M-Nb2O5: theory against experiment

Density. Experiment gives 4.4 g/cm³ (M, X-ray density). Calculations give 4.44 g/cm³ with r2SCAN, 4.47 g/cm³ with r2SCAN+rVV10 and 4.486 g/cm³ with HSE06.

Lattice constant c. Experiment gives 3.832 Å (M, X-ray powder diffraction) and 3.84 Å (M, 298 K). Calculations give 3.802 Å with r2SCAN and 3.786 Å with HSE06.

Volume. Measurements give 14.29 Å³/atom (diffraction). Calculations give 14.89 Å³/atom with PET-OMat-S (machine-learned potential), 14.21 Å³/atom with r2SCAN, 14.12 Å³/atom with r2SCAN+rVV10, 14.06 Å³/atom with HSE06, 14.1 Å³/atom with PBEsol, 14.86 Å³/atom with CHGNet 0.3.0 (machine-learned potential) and 14.21 Å³/atom with r2SCAN+SOC.